According to r2SCAN meta-GGA, MgRh₄Al₃ in Im-3m, No. 229 has a r2SCAN square-wire resistivity ρ (w = 8 nm, T = 300 K) of 26.7 μΩ cm. According to r2SCAN meta-GGA, La₃Ir₄Ge₁₆ in I4/mmm, No. 139 has a ΔEf of -0.44 eV/atom. At the r2SCAN meta-GGA level, LiTl4GaO4 in I-4 shows a ΔEf of -1.17 eV/atom. According to HSE06 hybrid DFT, Ca₂(CN₂)F₂ in P-3m1, No. 164 has a static dielectric constant ε0 of 7.5. According to DFT (PBE), AuTlAl4 in P4/mmm has a volumetric mass density of 6.70 g/cm³, a formation energy with respect to competing phases of 236 meV per atom, an energy of cohesion of 3.11 eV/atom and a density of states at the Fermi level of 0.27 per eV per atom. According to r2SCAN meta-GGA, Ru₃RhGe₄ in R3, No. 146 has a volume of 14.4 Å³/atom. At the r²SCAN+rVV10 level, BaCuO₃ in Pm-3m, No. 221 shows a volume of 12.2 Å³/atom. At the Boltzmann equation in PET-MAD, on a structure that the potential relaxed and DFT didn't level, arsenopyrite iron arsenide sulfide (temperature: 300) shows an off-diagonal fraction κOD/κL at room temperature (phonon Boltzmann transport, MLFF) of 0.0 %, a fraction of the scattering of heat-carrying phonons arising from four-phonon (4ph) processes at room temperature in a Boltzmann transport calculation with a machine learning interatomic potential (MLIP) of 3 % and a MFP below which phonons contribute 50% of κ_lat at room temperature (ML potential, BTE) of 74.7 nm. According to r²SCAN+rVV10, KLaPdO₃ in C2/m, No. 12 has a volume of 15.7 Å³/atom. When it is measured, the volume is 15.97 Å³/atom (294 K, diffraction). At the r2SCAN meta-GGA level, delta′-LiAl3 in Pm-3m shows a volumetric mass density of 2.29 g/cm³, a formation energy with respect to competing phases of 10 meV per atom, an energy of cohesion of 3.18 eV/atom and a density of states at the Fermi level of 0.30 per eV per atom. At the r2SCAN meta-GGA level, La₃AgGeSe₇ in P6₃, No. 173 (remark: without LO-TO splitting) shows a highest optical phonon frequency at Γ of 298 cm-1. According to r2SCAN meta-GGA, A15 Nb₃Au (remark: the magnetic order is undecided) has a largest atomic magnetic moment of 0.14 Bohr magnetons, a volume magnetization μ0M of 0.11 T, an absolute DOS spin polarization at EF of 14 % and an energy gain of the FM state over the most stable alternative spin configuration of 2 meV per magnetic atom.